With r2SCAN, we obtain for ScSb (scandium antimonide) [P63/mmc] a DOS within ~0.4 eV of E_F of 0.198 states/eV per atom.

With PBEsol, we obtain for a 2D sheet of PbAt2 (2L, θ = 180°, At atop At) an electron affinity of 4.0 eV.

With r2SCAN, we obtain for MnFeAl4 [P4/mmm] a DOS within ~0.4 eV of E_F of 0.282 states/eV per atom, a spin polarization near E_F of -41.09 % and a maximum spin magnetic moment on a single atom of 2.935 μB.

Calculations on TaNbPt [Fmmm] with HISS+SOC yield a DOS within ~0.4 eV of E_F of 0.517 states/eV per atom.

With PBEsol, we obtain for CrCu3 [Pm-3m] (remark: not the ground state) a computed E_g of 0.0 eV.

Calculations on InGaPSb [P2221] with HSE12 yield a computed E_g of 0.7 eV.

With PBEsol, we obtain for La2Co2NiPt [Pmma] ((1+1) SL) a mean atomic volume of 19 Å³ per atom.

With LDA, we obtain for ScZr3P2 [I4mm] (remark: doubtful: it includes the strain energy of another functional's geometry) a ΔH_f of -1.1 eV/atom.

With PBEsol, we obtain for Ti2Pt3 [Cmcm] a ΔH_f of -0.9 eV/atom.

With MS-B86bl, we obtain for Sr2AgPdAu8 [P-6m2] ((1+1) SL) (remark: doubtful) a DOS within ~0.4 eV of E_F of 0.300 states/eV per atom.

With r2SCAN, we obtain for WRh2Ni [Amm2] a density ρ of 13.96 g/cm3, a mean distance to the closest neighbouring atom of 2.617 Å, a cell parameter a of 4.270 Å, a lattice constant b of 5.384 Å, a c of 9.280 Å and a mean W–neighbor distance (12 nearest neighbors) of 2.661 Å.

With PBEsol, we obtain for Zr2Mn2Co2SnPb [P-4m2] ((1+1) SL) (remark: not the ground state; doubtful: the cells may be in different spin or electronic states, so their differences needn't come from the stated change) a magnetization M of 0.8 Bohr magnetons per atom.

Calculations on HfTiNi3CuGa2 [P3m1] (1 + 1 superlattice) with LAK (remark: doubtful: it includes the strain energy of another functional's geometry) yield a ΔH_f of -0.4 eV/atom.

Calculations on ScAlSb2 [P63mc] with r2SCAN yield a cell parameter a of 4.258 Å, a c of 14.40 Å, a density ρ of 4.632 g/cm3, a mean distance to the closest neighbouring atom of 2.691 Å and a mean Sc–neighbor distance (6 nearest neighbors) of 3.014 Å.

With PBEsol, we obtain for VCoIrSi3 [R3m] ((2+2) SL) a mean atomic volume of 14 Å³ per atom.

Calculations on RhPt2AlGa [Cmmm] ((1+1) SL) with PBEsol yield a mean atomic volume of 14 Å³ per atom.

Calculations on Co4Al3Si [P4/mmm] with PBEsol+DMFT yield a largest long-lived d-shell local moment in the paramagnetic state of 0.254 μB, a largest instantaneous d-electron local moment of 1.327 μB and a m*/m_band of 1.501.

With r²SCAN+D3(BJ), we obtain for ZrSeS [P2/m] a mean Se–neighbor distance (3 nearest neighbors) of 2.683 Å.

Calculations on SiGe [P21] ((4+4) SL) with r2SCAN yield an E_onset (α = 10 μm⁻¹) of 1.521 eV, a reflectivity at 589 nm of 56.70 %, a RI at 589 nm of 6.433, a k (589 nm) of 2.046, a RI at 193 nm of 0.909 and a k (193 nm) of 2.674.

With r2SCAN, we obtain for Cu4NiAg [Amm2] a mean atomic volume of 12 Å³ per atom.

Calculations on Hf2Zr2FeCoNi2 [Amm2] ((2+2) SL) with HISS yield a DOS within ~0.4 eV of E_F of 0.558 states/eV per atom.

Calculations on Mg2RuAg [P4/mmm] with PET-OMAD-S (machine-learned potential) yield a mean atomic volume of 16 Å³ per atom.

Calculations on MgNb2C [R-3m] with HSE06 yield a mean atomic volume of 16 Å³ per atom.

With PBEsol, we obtain for Cu2SiGeAs2S2 [R3m] ((2+2) SL) a DOS within ~0.4 eV of E_F of 0.092 states/eV per atom.

Calculations on WFePt2 [P4/mmm] with PBEsol yield a cell parameter a of 2.717 Å, a c of 7.735 Å, a density ρ of 18.32 g/cm3, a mean distance to the closest neighbouring atom of 2.693 Å and a mean W–neighbor distance (12 nearest neighbors) of 2.750 Å.

Calculations on Mn3Fe3Ge2 [Pmmm] ((1+1) SL) with PET-OMat-S (machine-learned potential) yield a mean atomic volume of 12 Å³ per atom.

With PBEsol, we obtain for ZrSnS2TeSe [Cc] ((1+1) SL) a mean atomic volume of 26 Å³ per atom.

With PBEsol, we obtain for Ba3STe2 [P-3m1] an average electron effective mass of 0.36 mₑ.

With r2SCAN, we obtain for Sr3Pb3N2Bi2 [P-3m1] ((2+2) SL) a mean atomic volume of 28 Å³ per atom.

Calculations on Ti2Co2SiGe [Pmc21] ((4+4) SL) with PBEsol yield a DOS within ~0.4 eV of E_F of 0.768 states/eV per atom.

Calculations on anti-CdI2-type Ti2O [P-3m1] with LDA (remark: doubtful: it includes the strain energy of another functional's geometry) yield a ΔH_f of -2.1 eV/atom.

With r2SCAN, we obtain for SnTe (tin telluride) [P63/mmc] a mean atomic volume of 33 Å³ per atom. In the lab, SnTe (Fm-3m) shows a volume of 31.55 Å³/atom (diffraction).